Computed values

hexagonal GeSiY [P-6m2], P-6m2 chemical order, 100% hetero-pairs by GGA-PBEsol => ΔEf -0.55 eV atom⁻¹
monoclinic Br2GeSeSr4 [P2/m], in the unit cell of Sr4GeSeI2 by r²SCAN => average nearest-neighbor distance 3.192 angstrom, average Br-site bond length (6 nearest neighbors) 3.537 angstrom
CuIn4 [Im-3m] by GGA-PBEsol => volume 23.5 Å^3/atom
Rb2TiClBr5 [I4mm] by PET-OMAD-S (machine-learned potential) => ΔEf -1.66 eV atom⁻¹
Ruddlesden-Popper barium orthostannate, +2% strain applied along the [110] axis by r²SCAN => volume 16.6 Å^3/atom; vs experiment: unstrained Ba2SnO4 (I4/mmm): volume = 16.17 Å³/atom (diffraction)
Cr [Im-3m] by MS2 => near-Fermi-level density of states (DOS, window half-width ≈ 0.2 eV) 0.600 states/eV per atom, average Fermi velocity 5.818 10⁵ m/s
trigonal titanium copper silver fluoride TiCuAgF8 [P3m1], pressurized to 16 GPa by r²SCAN => spin polarization around the Fermi energy -50.37 %
orthorhombic InSbSe3 [Cmc2_1] by SevenNet-l3i5+D3(BJ) (machine-learned potential) => ΔEf -0.37 eV atom⁻¹
CuAgB2Se4 [I-4], +1% biaxial strain in the (001) plane by HSE => volume 18.2 Å^3/atom
tetragonal Rh-Ni-Ru-Al compound Rh3Ni3Ru2Al8 [P4/mmm], (001)-plane biaxial strain: +1%, cell clamped out of plane by r²SCAN => near-Fermi-level density of states (DOS, window half-width ≈ 0.4 eV) 0.336 states/eV per atom, E_strain 3.646 meV/atom, average in-plane normal stress (+ tensile, − compressive) 4.391 GPa
monoclinic B2GaInP4 [C2], ordered, space group C2 by r²SCAN => ΔEf -0.13 eV atom⁻¹
tetragonal AuLa2LiO2S2 [P-4m2] by GGA-PBEsol => ΔEf -2.27 eV atom⁻¹
hexagonal GdH3 (gadolinium trihydride) [P6_3/mmc], (0001) plane strained biaxially by -1% by GGA-PBEsol => computed E_gap 0.00 eV; vs experiment: GdH3 (P-3c1): optical gap = 2.55 eV (at an unstated temperature, by optical transmission, on a film)
orthorhombic CdHg3STe3 [Amm2], (001) plane strained biaxially by -1% by optPBE-vdW => E_strain 0.716 meV/atom, average in-plane normal stress (+ tensile, − compressive) -0.315 GPa
trigonal vanadium tin telluride VSn4Te10 [P-3m1] by TASK => magnetic moment 0.13 Bohr magnetons per atom
triclinic calcium titanium nitride Ca4TiN4 [P-1] by r²SCAN => unit cell dimension a 5.985 angstrom, length of lattice vector b 6.023 angstrom, cell length c 8.974 angstrom, density 3.090 g/cm3, average nearest-neighbor distance 2.154 angstrom, minimum first-shell coordination distance d_min of Ti 1.936 angstrom; vs experiment: a = 5.976, b = 6.013, c = 8.988 Å (crystal structure determination, on the paper's own axes)
cubic magnesium titanium oxide Mg6TiO8 [Fm-3m], -1% strain applied along the [001] axis by HSE => density 3.592 g/cm3, average nearest-neighbor distance 2.020 angstrom, minimum first-shell coordination distance d_min of Mg 2.085 angstrom, maximum distance from Mg to its first-shell neighbors 2.118 angstrom, mean transverse strain ε_trans 0.274 %
C7H13Cl2N [P212121], at 0.5 GPa by rVV10 (remark: doubtful: the cell isn't fully relaxed) => volume 8.9 Å^3/atom; vs experiment: C7H13Cl2N (P212121) at ambient pressure: volume = 9.96 Å³/atom (293 K, diffraction)
trigonal ReSe7TeW3 [P3m1] by r2SCAN+D3(BJ) => bulk modulus B 50 GPa
MnZn4Cd2 [I4/mmm] by GGA-PBEsol (remark: not the ground state) => elastic stiffness constant C13 77.39 GPa, elastic stiffness constant C33 151.8 GPa, elastic stiffness constant C44 67.19 GPa, maximum atom-resolved spin moment 0.333 μB, polycrystalline Poisson's ratio ν (Hill average) 0.277, longitudinal sound velocity vl (polycrystalline) 4.621 km/s
tetragonal FNiO3Sr2 [P4/nmm] by rMGGAC => near-Fermi-level density of states (DOS, window half-width ≈ 0.4 eV) 0.233 states/eV per atom, spin polarization around the Fermi energy 57.55 %, maximum atom-resolved spin moment 0.958 μB
brownmillerite Fe2O5Sr2 [Pbcm], -0.8% strain applied along the [010] axis by HSE => maximum atom-resolved spin moment 4.132 μB; vs experiment: unstrained Fe2O5Sr2 (Pnma): ordered moment = 4.5 μB (for Fe, 77 K)
monoclinic O7PbSi2Zr [C2] by HSE => ΔEf -2.81 eV atom⁻¹
trigonal scandium uranium cobalt germanide Sc3UCo6Ge2 [P3m1], (0001) plane strained biaxially by +2% by r²SCAN => near-Fermi-level density of states (DOS, window half-width ≈ 0.4 eV) 0.917 states/eV per atom, E_strain 9.304 meV/atom, average in-plane normal stress (+ tensile, − compressive) 5.063 GPa
monoclinic Ge2Li2Se3 [C2/m] by GGA-PBEsol => ΔEf -0.59 eV atom⁻¹
tetragonal potassium manganese chloride K3MnCl5 [I4/mcm], AFM, alternating (101) planes by LDA (remark: doubtful: it includes the strain energy of another functional's geometry) => E − EFM (FM-initialized reference) -3.57 meV per Mn atom
trigonal CrO8RbS2 [P-3] by CHGNet 0.3.0 (machine-learned potential) (remark: without LO-TO splitting) => ω_max(Γ) 1126 cm⁻¹
monoclinic Cl2Ge2O2Zn [C2/m] by r²SCAN => electron effective mass m* 0.64 m0
trigonal silver copper antimonide Ag8CuSb3 [P3m1] by HSE => computed E_gap 0.00 eV
trigonal sodium strontium lanthanum bromide NaSrLaBr6 [P3] by r2SCAN+rVV10 => computed minimum direct energy gap 3.719 eV
tetragonal scandium gallium nitride Sc3Ga2N5 [I-4m2] by B3PW91 => computed E_gap 3.62 eV
rhombohedral La-Y compound LaY4 [R-3m] by rVV10 => near-Fermi-level density of states (DOS, window half-width ≈ 0.2 eV) 1.594 states/eV per atom